Calculated properties

nickel beryllium zinc sulfide NiBeZn2S4 in I-42m, No. 121 / hybrid DFT (HSE06) / calculated energy gap 0.00 eV
silver gallium telluride AgGaTe2 in P-4m2, No. 115 / r²SCAN0 / calculated energy gap 1.43 eV [measured: AgGaTe2 (chalcopyrite, I-42d): band gap = 1.32 eV (300 K)]
BaSrMnO4 in I4mm / HISS / calculated energy gap 2.74 eV
scandium manganese molybdenum oxide Sc2MnMoO6 in R3, No. 146 / hybrid DFT (HSE06) (remark: doubtful: the run may have ended in a false, metastable or unconverged electronic or spin state) / calculated energy gap 0.00 eV
bismuth selenide Bi2Se3 in P31c, No. 159 / HSEsol / calculated energy gap 1.23 eV [measured: Bi2Se3 (tetradymite, R-3m): band gap = 0.27 eV (298 K)]
YTaO4 in P-4m2 / PBE0@PBE / calculated energy gap 5.07 eV [measured: YTaO4 (phase not stated): optical gap = 5.2 eV (luminescence excitation spectrum)]
alpha-NiS, -0.75% biaxial strain parallel to (0001) / DFT (r2SCAN) / calculated energy gap 0.00 eV [measured: unstrained NiS (hexagonal NiAs-type, low-temperature phase, P63/mmc): band gap = 0.15 eV (single crystal, optical reflectivity)]
CrIr2Co in Pmmn / DFT (r2SCAN) / calculated energy gap 0.00 eV
calcium iron carbide CaFe2C2 in I4/mmm, No. 139, under 6 GPa / hybrid DFT (HSE06) / calculated energy gap 0.00 eV
Zr4Rh4SbAs3 in P-43m, -1.5% uniaxial strain along [001] / hybrid DFT (HSE06) / calculated energy gap 1.55 eV
sodium lithium platinum oxide NaLi3PtO4 in P1, No. 1 / MS-PBEl / calculated energy gap 0.00 eV
Fe6Cu3PdNi2 intermetallic in P4/mmm, No. 123, -0.75% biaxial strain parallel to (001) / hybrid DFT (HSE06) / calculated energy gap 0.00 eV